{"formula": "As4BeGe2Mg", "sg": "I-4, No. 82", "xc": "DFT (r2SCAN)", "volume [Å³/atom]": 22.2}
{"formula": "P3Sc4Se", "sg": "I4/mmm, No. 139", "xc": "hybrid DFT (HSE06)", "density of states within about 0.2 eV of the Fermi level [states/eV per atom]": 0.189}
{"formula": "baddeleyite-type O2Ti", "sg": "P21/c, No. 14", "case": "+3% biaxial strain in the (001) plane, other dimensions held", "xc": "DFT-PBEsol", "remark": "without LO-TO splitting", "top optical phonon [cm-1]": 741, "measured": "unstrained O2Ti (rutile, P42/mnm): highest zone-centre phonon = 24.78 THz (B2g mode, Raman scattering)"}
{"formula": "GaNb", "sg": "Cmcm, No. 63", "case": "-1% biaxial strain in the (010) plane", "xc": "HSEsol", "lowest optical phonon at the zone centre (negative if imaginary) [cm⁻¹]": 92.95}
{"formula": "ilmenite-type O3TiZn", "sg": "R-3, No. 148", "case": "+0.75% uniaxial strain along [0001]", "xc": "B3LYP", "calculated smallest direct gap [eV]": 5.037, "measured": "unstrained O3TiZn (R-3): band gap = 3.1 eV"}
{"formula": "CdMg2Te4Zn", "sg": "Pm, No. 6", "xc": "SevenNet-l3i5 (machine-learned potential)", "shear modulus (Hill average) [GPa]": 12.75, "Young's modulus (Hill average) [GPa]": 34.17, "highest zone-centre vibration of the computed cell [cm⁻¹]": 238.8, "energy of mixing from MgCdTe2 and MgZnTe2 in the Pmn21 structure [meV/atom]": 3.039, "Poisson's ratio (Hill average)": 0.341, "longitudinal speed of sound in a polycrystal [km/s]": 3.413}
{"formula": "HgPdZr4", "sg": "P4/mmm, No. 123", "xc": "DFT (LDA)", "volume [Å³/atom]": 19.9}
{"formula": "C3TaTiV", "sg": "Imm2, No. 44", "xc": "hybrid DFT (HSE06)", "density of states within about 0.2 eV of the Fermi level [states/eV per atom]": 0.282}
{"formula": "Cd5S5TeZn", "sg": "Cm, No. 8", "xc": "hybrid DFT (HSE06)", "energy of formation [eV/atom]": -0.63}
{"formula": "AlB2Ga2P5", "sg": "Imm2, No. 44", "xc": "DFT (r2SCAN)", "volume [Å³/atom]": 16.5}
{"formula": "Fe2PdPt", "sg": "P4/mmm, No. 123", "case": "+0.8% biaxial strain in the (001) plane", "xc": "HLE17", "calculated band gap [eV]": 0.00}
{"formula": "Pb5GeTe6", "sg": "C2/m", "xc": "PET-MAD-S 1.6 (machine-learned potential)", "shear modulus (Hill average) [GPa]": 21.03, "Young's modulus (Hill average) [GPa]": 53.45, "Poisson's ratio (Hill average)": 0.271, "longitudinal speed of sound in a polycrystal [km/s]": 2.950, "transverse speed of sound in a polycrystal [km/s]": 1.654, "elastic Debye temperature [K]": 169.6}
{"formula": "NiO4W", "sg": "P2/c, No. 13", "case": "-3% biaxial strain in the (100) plane", "xc": "BLYP+U", "remark": "not the ground state", "largest spin moment on one atom [μB]": 1.769, "measured": "unstrained NiO4W (P2/c): ordered moment = 2.25 μB (single crystal, for Ni, single-crystal neutron diffraction)"}
{"formula": "In2N4ScY", "sg": "I-4m2, No. 119", "case": "+4.5% biaxial strain in the (001) plane", "xc": "DFT-PBEsol", "calculated band gap [eV]": 1.25}
{"formula": "CaAg2", "sg": "Imma", "case": "+1.5% biaxial strain in the (010) plane", "xc": "DFT (LDA)", "density of states within about 0.2 eV of the Fermi level [states/eV per atom]": 0.357, "energy relative to the unstrained cell [meV/atom]": 4.379, "mean in-plane stress, positive in tension [GPa]": 2.048}
{"formula": "MoNb3", "sg": "Immm, No. 71", "xc": "HSE03", "density of states within about 0.2 eV of the Fermi level [states/eV per atom]": 0.821, "mean Fermi velocity [10⁵ m/s]": 5.106}
{"formula": "La2NiPtZn4", "sg": "Amm2, No. 38", "xc": "hybrid DFT (HSE06)", "energy of formation [eV/atom]": -0.61}
{"formula": "GeRu2", "sg": "P-62m, No. 189", "xc": "DFT (r2SCAN)", "density [g/cm³]": 10.67, "mean distance to the nearest neighbour [Å]": 2.423, "lattice constant a [Å]": 6.197, "lattice constant c [Å]": 3.858, "mean distance from the Ru site to its first shell of neighbours [Å]": 2.694}
{"formula": "Ca3PbSe4", "sg": "Pmmm, No. 47", "xc": "hybrid DFT (HSE06)", "volume [Å³/atom]": 27.2}
{"formula": "Mg2Cd3S2Te3", "sg": "Imm2", "xc": "DFT (r2SCAN)", "lowest optical phonon at the zone centre (negative if imaginary) [cm⁻¹]": 33.22}
{"formula": "Cu2CdSnS4", "sg": "I-4", "xc": "DFT-PBEsol", "volume [Å³/atom]": 20.7}
{"formula": "CdIn2S4", "sg": "I4/m", "xc": "WC", "calculated band gap [eV]": 1.39, "measured": "CdIn2S4 (Fd-3m): band gap = 2.21 eV (300 K, indirect, reflectivity)"}
{"formula": "CsF2Fr2H", "sg": "C2/m, No. 12", "xc": "DFT (r2SCAN)", "static permittivity": 9.4}
{"formula": "ordered Sn0.25Si0.25Ge0.5", "sg": "P3m1, No. 156", "xc": "PBEsol+SOC", "density of states within about 0.2 eV of the Fermi level [states/eV per atom]": 0.105}